Computed values

| compound | symmetry | case | theory | remark | result | experimental value |
|---|---|---|---|---|---|---|
| CdPbSeTe | #160 | +0.8% uniaxial deformation along [0001] | DFT (PBEsol) | - | strain energy 0.248 meV per atom; uniaxial normal stress (compression negative) 0.359 GPa | - |
| Co₂VSi₆ | #164 | - | DFT (PBE) | doubtful: it includes the strain energy of another functional's geometry | heat of formation -0.3 eV/atom | - |
| MoW₃S₄Se₄ | #8 | +0.8% equibiaxial strain in (100) | PBE+D3(BJ) | - | calculated VBM–CBM gap 0.8 eV | - |
| CsBrF | #139 | +0.75% equibiaxial strain in (001) | DFT (PBE) | doubtful | harmonic average of the effective mass of holes over crystal directions 3.078 m0 | - |
| Nb₂O₅ | #139 | 2 GPa | r2SCAN meta-GGA | - | atomic volume 19 Å³/atom | Nb2O5 (C2/c) at ambient pressure: volume 11.91 Å³/atom (diffraction) |
| B2 NiAl | Pm-3m | -2% biaxial strain in the (110) plane | EAM (force field) | - | atomic volume 11 Å³/atom | unstrained NiAl (Pm-3m): volume 11.96 Å³/atom (diffraction) |
| W₂NbTaC₄ | #10 | +1% equibiaxial strain in (100) | PET-OMat-S (machine-learned potential) | - | atomic volume 11 Å³/atom | - |
| double perovskite WZnSr₂O₆ | #14 | +1.5% uniaxial deformation along [010] | DFT (PBEsol) | - | atomic volume 13 Å³/atom | unstrained WZnSr2O6 (P21/c): volume 12.52 Å³/atom (diffraction) |